* ordered Hf0.5Zr0.5Ni3 [#187]: revPBE (remark: doubtful: it includes the strain energy of another functional's geometry) enthalpy of formation -0.5 eV atom⁻¹
* high quartz (SiO2): PBE+D3(BJ) computed direct band gap 6.970 eV [measured: SiO2 (P42/mnm): optical gap = 8.75 eV (single crystal, 290 K, optical absorption threshold)]
* Ta2MoN3 [#143]: MACE-MPA-0 (machine-learned potential) polycrystalline shear modulus in the Voigt-Reuss-Hill approximation 68.54 GPa, E_VRH 188.2 GPa, stiffness matrix element C11 373.7 GPa, stiffness matrix element C12 272.1 GPa, stiffness matrix element C13 167.3 GPa, stiffness matrix element C33 306.5 GPa
* TaWMoN3 [#146]: PBEsol enthalpy of formation -0.7 eV atom⁻¹
* ordered Al0.5Ga0.5Sb [#123]: SevenNet-l3i5 (machine-learned potential) stiffness matrix element C44 13.00 GPa, Poisson's ratio (Voigt–Reuss–Hill average) 0.348, speed of sound (longitudinal, polycrystalline) 3.865 km/s, shear sound speed (polycrystalline) 1.865 km/s, θD^el 216.8 K
* Ag5NiSn2 [#59], -1.6% biaxial strain in the (100) plane: PBEsol volume per atom 17 Å^3/atom
* GaAl6P7 [#8]: PBEsol enthalpy of formation -0.5 eV atom⁻¹
* AlB4N3As2 [Cm]: optB88-vdW computed energy band gap 0.7 eV
* Bi2VPO8 [#82]: PET-OMAD-S (machine-learned potential) stiffness matrix element C44 40.82 GPa, Poisson's ratio (Voigt–Reuss–Hill average) 0.357, speed of sound (longitudinal, polycrystalline) 5.213 km/s, shear sound speed (polycrystalline) 2.457 km/s, θD^el 358.0 K
* scacchite (MnCl2): vdW-DF-C09 (remark: not the ground state; without LO-TO splitting) highest optical phonon frequency at Γ 262 1/cm [measured: highest zone-centre phonon = 234.5 cm⁻¹ (298 K, A1g mode, Raman)]
* SrF2 [#136]: PBE energy relative to the fluorite phase 85.28 meV atom⁻¹
* CsSbSe2 [#13]: PET-MAD-S 1.6 (machine-learned potential) enthalpy of formation -0.8 eV atom⁻¹
* ordered In0.5Al0.5N [#156]: PBEsol electron effective mass m* 0.13 m_0
* ordered Sn0.5Si0.5O2 [#5]: HSE06@PBE computed energy band gap 4.7 eV
* TaMoSe2Te2 [#156], +2.4% biaxial strain in the (0001) plane: rev-vdW-DF2 density of states N(E) averaged over approximately EF ± 0.2 eV 0.529 states/eV per atom, total energy per atom referenced to zero strain 13.35 meV atom⁻¹, mean in-plane stress (negative in compression) 3.710 GPa
* SrSe [#225], on the lattice of SrTe: PBEsol computed energy band gap 2.1 eV [measured: unstrained SrSe (NaCl type, Fm-3m): optical gap = 3.73 eV (300 K, absorption edge)]
* HgFeAl4Se8 [#216], on the lattice of HgFeAl4S8: r2SCAN+rVV10 density of states N(E) averaged over approximately EF ± 0.4 eV 0.174 states/eV per atom, spin polarization ratio near the Fermi energy -87.21 %, maximum local spin moment 3.217 Bohr magnetons
* Co3PdSi4 [#146], +0.5% uniaxial strain along [0001]: GFN1-xTB (tight binding) total energy per atom referenced to zero strain 0.133 meV atom⁻¹, uniaxial stress (+ tensile, − compressive) 0.611 GPa
* Hf2SSe2Te [#156]: LDA density of states N(E) averaged over approximately EF ± 0.2 eV 0.372 states/eV per atom
* AlBN2 [#160], +1% biaxial strain in the (0001) plane: r2SCAN computed energy band gap 3.8 eV
* RbScTi2O6 [#121]: PBEsol volume per atom 11 Å^3/atom
* LuSiGeNbO8 [#119]: MACE-MPA-0 (machine-learned potential) stiffness matrix element C44 80.15 GPa, Poisson's ratio (Voigt–Reuss–Hill average) 0.323, speed of sound (longitudinal, polycrystalline) 7.224 km/s, shear sound speed (polycrystalline) 3.696 km/s, θD^el 544.5 K
* NiPt [#156], -0.8% biaxial strain in the (11-20) plane: MEAM (force field) volume per atom 13 Å^3/atom
* Sc2InGaO6 [#146], -1.5% uniaxial strain along [1-100]: PET-OMAD-S (machine-learned potential) volume per atom 11 Å^3/atom